r²SCAN run on yttrium fluoroselenide (I4/mmm, tetragonal) finished: mean atomic volume = 25 A^3/atom [experiment: YSeF (Pnma): volume 21.28 Å³/atom (diffraction)]